Calculated properties

## tetragonal iron digermanide [I4/mcm]
LDA results
density of states within about 0.2 eV of the Fermi level: 0.558 states/eV per atom
spin polarisation near the Fermi level: -26.15 %
largest spin moment on one atom: 1.161 μB
experiment: ordered moment 1.2 μB (for Fe)

## ScTiP2 [P4/mmm]
r²SCAN+SOC results
density of states within about 0.2 eV of the Fermi level: 0.474 states/eV per atom
mean Fermi velocity: 5.050 10⁵ m/s

## tetragonal ordered Si1.5Ge0.5C [I-4m2], +3% biaxial strain in the (100) plane, other dimensions held
HSE results
density of states within about 0.2 eV of the Fermi level: 0.117 states/eV per atom
energy relative to the unstrained cell: 23.83 meV/atom
mean in-plane stress, positive in tension: 9.664 GPa

## tetragonal Bi1 Y1 Zr1 [P4/nmm]
LDA results
density of states within about 0.2 eV of the Fermi level: 0.923 states/eV per atom

## orthorhombic ordered Hf0.5Ti0.5W3 [Cmmm]
LDA results
density of states within about 0.2 eV of the Fermi level: 0.875 states/eV per atom

## cubic diplatinum silicide [Fm-3m]
PBEsol+SOC results
density of states within about 0.2 eV of the Fermi level: 0.512 states/eV per atom

## Si4CGe3 [P-4m2]
rev-vdW-DF2 results
density of states within about 0.2 eV of the Fermi level: 0.052 states/eV per atom

## tetragonal Mg1 Y2 [P4/mmm]
MS-B86bl results
density of states within about 0.2 eV of the Fermi level: 1.313 states/eV per atom

## tetragonal Nb1 Rh2 Ti5 [P-4m2]
r²SCAN+SOC results
density of states within about 0.2 eV of the Fermi level: 1.215 states/eV per atom

## BaIrRhC2 [I-4m2]
GGA-PBEsol results
density of states within about 0.2 eV of the Fermi level: 0.206 states/eV per atom
shear modulus (Hill average): 61.60 GPa
Young's modulus (Hill average): 160.4 GPa
elastic constant C11: 281.7 GPa
elastic constant C12: 172.8 GPa
elastic constant C13: 50.58 GPa

## rhombohedral Ga1 Te1 Y2 [R-3m], on the lattice of La2GaTe
HISS results
density of states within about 0.2 eV of the Fermi level: 0.412 states/eV per atom
mean Fermi velocity: 5.487 10⁵ m/s

## orthorhombic Ag2 Ru1 W1 [Amm2]
r²SCAN+SOC results
density of states within about 0.2 eV of the Fermi level: 0.623 states/eV per atom

## tetragonal S4 Sc3 [I4/mmm]
HSE results
density of states within about 0.2 eV of the Fermi level: 0.218 states/eV per atom
shear modulus (Hill average): 60.52 GPa
Young's modulus (Hill average): 148.1 GPa
elastic constant C11: 212.7 GPa
elastic constant C12: 33.30 GPa
elastic constant C13: 28.14 GPa

## monoclinic Mo1 Ru2 [C2/c], on the lattice of MoNi2
HSE results
density of states within about 0.2 eV of the Fermi level: 0.559 states/eV per atom

## orthorhombic Al1 As1 B1 Sb1 [Pmm2], +1.5% uniaxial strain along [001]
GGA-PBEsol results
density of states within about 0.2 eV of the Fermi level: 0.098 states/eV per atom
energy relative to the unstrained cell: 1.779 meV/atom
uniaxial stress, positive in tension: 1.785 GPa

## hexagonal zirconium monocarbide [P6/mmm], on the lattice of ZrO
revTPSS results
density of states within about 0.2 eV of the Fermi level: 0.650 states/eV per atom